DFT results

C1 V1 W1 in #18, (210) surface by r²SCAN -> surface energy 3.12 J m⁻²
F21 H24 N6 Rh1 Zn6 in #148 by r2SCAN+rVV10 -> K_0 86 GPa
Mo1 N2 Ni1 in #194 by Meep, on r2SCAN -> image contrast of the mask's dense lines 96.6 %, reticle-induced offset in best focus between two pitches 5.6 nm
Al1 Li3 Pd4 in #229, spin-orbit: if heavy by r²SCAN -> lowest principal value of ρ_e-ph at 300 K from r2SCAN with any correction for spin-orbit interaction 6.18 μΩ-cm, ρ_max/ρ_min over directions (r2SCAN, SOC-corrected where applicable) 1.00, ρ_ph(77 K) from Ziman's formula (r2SCAN, with any SOC correction) 1.00 μΩ-cm, temperature coefficient of the phonon-limited resistivity at 300 K (r2SCAN, with any spin-orbit correction) 0.374 % per K, Drude relaxation time at 300 K (r2SCAN, with any spin-orbit correction) 21.5 fs, r2SCAN plasma energy including any spin-orbit correction 6.07 eV
Nb1 O4 W1 in #109 by r²SCAN -> ratio of the two largest principal plasma energies (smaller/larger) 1, flat-surface solar absorptance 62 %, visible light transmission (VLT) at 10 nm film thickness 54 %, LSPR quality factor −ε′/ε″ (λ = 633 nm) 0.00, R(633 nm) 28 %, variation of reflectance R with polarisation at 633 nm 16 points
B2 La3 N3 Ni2 in #139 by r²SCAN -> ΔH_f -1.15 eV/atom
Al9 Ga6 Mg3 Sc2 in #166 by r²SCAN -> mean atomic volume 17.1 Å³ per atom
ordered MgSn0.5Ge0.5N2 in #82, temperature: 300 by HSE -> κ_L along c at 300 K (HSE06, phonon BTE) 51.72 W/(m·K)
HfZrC2 in R-3m, spin-orbit: if heavy by Ziman's formula (on r2SCAN's electron-phonon coupling, with PBEsol's spin-orbit correction) -> phonon-limited TCR at 300 K 0.508 % per K
F1 Li1 O1 Ti1 in #9, no spin by r²SCAN -> density ρ 4.03 g/cc, cohesive energy per atom 5.02 eV/atom, D(E_F) 0.378 per eV per atom
Hf3 Mg1 N4 in #194, wavelength: 633, thickness: 10 by r2SCAN, for the best-conducting or the mean polarisation (remark: above a zero of ε1 at 0.46 eV that is too damped to count) -> E_pl of the lowest plasmon mode (best-conducting or average polarization) 21.30 eV
La3Sc2Ga3O12 garnet by r²SCAN -> shear elastic modulus 75 GPa, Young modulus 193 GPa
Nb1 Ru2 Ti1 in #221 by r²SCAN -> ΔH_f -0.54 eV/atom
BeGeAs2 in I-42d by r2SCAN+rVV10 -> mean atomic volume 19.6 Å³ per atom
La1 O4 Ta1 in #15 by r²SCAN -> low-frequency dielectric constant 22.2 [experimental value: La1 O4 Ta1 (monoclinic P21/c): static permittivity 21.2 (ceramic, 300 K, infrared reflectivity fit)]
Li2 O5 Si2 in #60 by r²SCAN -> largest eigenvalue of κ_lat (r2SCAN, phonon BTE, T = 300 K) 9.57 W/(m·K)